First-principles data

When Na₆GeSe [No. 187] is calculated with PW91, the electronic density of states near the Fermi level (within about 0.4 eV) is 0.280 states/eV per atom.
We ran PET-OMat-S (machine-learned potential) on Ta2N2SeS [P4mm] and found that its θD from elastic constants is 378.2 K.
We ran GGA-PBE on AlNbN₂ [No. 166] (remark: doubtful) and found that its ⟨vF⟩ is 4.609 10⁵ m/s.
When neutral antisite arsenic on the indium sublattice (As_{In}) in ordered InSb₀.₇₅As₀.₂₅ [No. 215] (supercell size: 32 atoms, reference: pure elements) is calculated with PET-OMat-S (machine-learned potential), the formation enthalpy is 1.13 eV.
We ran r²SCAN on the neutral sulfur vacancy (V_{S}) in ordered RbLiSe₀.₅S₀.₅ [No. 11] (supercell size: 24 atoms, reference: pure elements) and found that its formation enthalpy is 5.13 eV.
We ran GGA-PBE on ordered Hf₂.₅Zr₀.₅N₂ [No. 6] and found that its mean atomic volume is 14.1 Å3/atom.
We ran PET-MAD-S 1.6+D3(BJ) (machine-learned potential) on ordered Cs₀.₅K₀.₅Br(112̄0) [No. 166] (7.4 Å slab) and found that its surface energy per unit area is 0.29 J/m2.
When MoW₂C₃ [No. 155] is calculated with GGA-PBE, the density ρ is 13.21 g cm⁻³, the avg. NN distance rNN is 2.200 Å, the a is 5.054 Å, the c lattice constant is 8.517 Å, the average distance d_avg from W to the 6 nearest atoms is 2.201 Å and the average distance d_avg from Mo to the 6 nearest atoms is 2.206 Å.
When a 2D sheet of tetragonal FeTe (thickness of 4 layers) is calculated with rev-vdW-DF2, the net magnetic moment μ is 0.98 μ_B/atom.
We ran PBEsol+D3(BJ) on CsRbTl2BrCl5 [Imm2] and found that its formation energy is -1.53 eV atom⁻¹.
When ordered Ta₀.₅Nb₀.₅As₀.₅P₀.₅(010) [No. 44] (6.8 Å slab) is calculated with GGA-PBE, the avg. NN distance rNN is 2.521 Å, the slab thickness d between the centres of the outermost atoms is 5.645 Å and the min. internuclear distance is 2.472 Å.
When La₃Y₃Ta₂O₁₄ [No. 6] is calculated with r²SCAN, the formation energy is -3.75 eV atom⁻¹.
When cadmium on the gallium site (Cd_{Ga}) (site 3 of 5) in InGa₅P₆ [No. 156] (1/15 substitution) is calculated with r²SCAN, the energy of substitution is 1.40 eV.
When ordered W₀.₇₅Mo₀.₂₅S₁.₂₅Te₀.₅Se₀.₂₅ [No. 6] is calculated with rev-vdW-DF2, the density ρ is 7.749 g cm⁻³, the avg. NN distance rNN is 2.474 Å, the a is 5.628 Å, the b is 3.277 Å, the c lattice constant is 13.27 Å and the lattice parameter β (conventional cell) is 91.08 °.
We ran GGA-PBEsol on γ-Nb₄N₃(100) [No. 139] (10.9 Å slab) and found that its WF is 3.28 eV.
When a 2D sheet of TiS₂ [No. 164] (number of layers: 1) is calculated with PBE+D3(BJ) (remark: doubtful), the electronic density of states near the Fermi level (within about 0.2 eV) is 0.152 states/eV per atom.
When Rb4B4Se5S7 [P1] is calculated with PW91 (remark: doubtful: it includes the strain energy of another functional's geometry), the energy of mixing ΔE_mix (reference states: RbBSe₃ and RbBS₃, both in space group P21/c) is -7.626 meV atom⁻¹.
When FeTi₂S₄(110) [No. 12] (9.5 Å slab) is calculated with RPBE (remark: doubtful), the electronic density of states near the Fermi level (within about 0.2 eV) is 0.678 states/eV per atom.
We ran GGA-PBEsol on a sheet of SnSe2 and found that its EA is 5.37 eV.
As measured, TiO2 (P42/mnm) has an ionisation energy of 7.36 eV (single crystal, (001) face, photoelectron spectroscopy). We ran HSEsol on rutile TiO₂(100) (11.5 Å slab) and found that its ionization potential (IP) is 8.74 eV.
We ran GGA-PBEsol on a 2D sheet of InGa₂Te₃ and found that its ionization potential (IP) is 5.39 eV.
When SrFe₂As₂(101) [No. 139] (7.5 Å slab) is calculated with MACE-MPA-0 (machine-learned potential), the surface energy per unit area is 0.99 J/m2.
We ran GGA-PBE on RuFe(110) [No. 221] (8.4 Å slab) and found that its calculated E_gap is 0.00 eV.
We ran r²SCAN on a neutral interstitial oxygen atom (Oᵢ) in K₂PtC₂ [No. 164] (supercell size: 30 atoms, reference: pure elements) and found that its formation enthalpy is -0.62 eV.
When In substituting for Hf in HfTiO4 [I-4m2] (1 in 5) is calculated with PET-OMat-S+D3(BJ) (machine-learned potential), the energy of substitution is 7.57 eV.
When a neutral nitrogen self-interstitial (Nᵢ) in chalcopyrite BeSiN₂ [No. 122] (supercell size: 32 atoms) is calculated with GGA-PBEsol, the M_tot per cell is 1 μB and the largest single-site spin moment (m_max) is 0.460 μB.
We ran LDA on cubic Rb₃Bi and found that its mean atomic volume is 41.2 Å3/atom.
When PdCu₃As₂(001) [No. 115] (11.8 Å slab) is calculated with LDA, the avg. NN distance rNN is 2.509 Å, the slab thickness d between the centres of the outermost atoms is 9.583 Å and the min. internuclear distance is 2.383 Å.
We ran GGA-PBEsol on O substituting for N (site 3 of 5) in Ga3Al3N5P [P3m1] (1 in 15) and found that its electronic density of states near the Fermi level (within about 0.4 eV) is 0.133 states/eV per atom.
We ran HSE on indium on the magnesium site (In_{Mg}) (site 2 of 3) in MgSnO₂ [No. 6] (1/6 substitution) and found that its calculated HOMO-LUMO gap is 0.645 eV, its M_tot per cell is 1 μB and its largest single-site spin moment (m_max) is 0.083 μB.
We ran LDA on Ti₃AgS₃(0001) [No. 194] (6.7 Å slab) and found that its WF is 4.19 eV.
When SrNiO₂(001) [No. 63] (7.4 Å slab) is calculated with HSE, the largest single-site spin moment (m_max) is 1.607 μB.